Simulation summary

tetragonal Ti3Nb2Pd (space group P4/mmm, No. 123) was studied in GGA-PBEsol, where its lowest optical phonon frequency at Γ (imaginary shown as negative) equals 85.47 cm-1.

tetragonal TiRuAl6 (space group P4/mmm, No. 123) was studied in HISS, where its lowest optical phonon frequency at Γ (imaginary shown as negative) equals 125.8 cm-1.

calcite calcium carbonate was studied in GGA-PBEsol, where its lowest optical phonon frequency at Γ (imaginary shown as negative) equals 103.5 cm-1, its average κ_L at 300 K equals 3.093 W/mK, its in-plane (⊥ c) lattice thermal conductivity at 300 K equals 3.065 W/mK, its lattice thermal conductivity in the c direction at 300 K equals 3.149 W/mK and its lattice thermal conductivity (κ_xx + κ_yy + κ_zz)/3 at 300 K with one isotope per element equals 3.101 W/mK. In experiments on it, the thermal conductivity is 3.2 W/(m K) (313 K, Colora Thermoconductometer), the thermal conductivity is 4.6 W/(m K) (calcite, single crystal, in the basal plane, 273 K) and the thermal conductivity is 5.5 W/(m K) (calcite, along c, 273 K).

Within r²SCAN, Zn4Si3GeN8 (space group P1) (at 1.5 GPa) is found to have a lowest optical phonon frequency at Γ (imaginary shown as negative) of 141.6 cm-1, an average high-frequency dielectric constant of 4.929 and an isotropically averaged refractive index n(λ → ∞) of 2.220.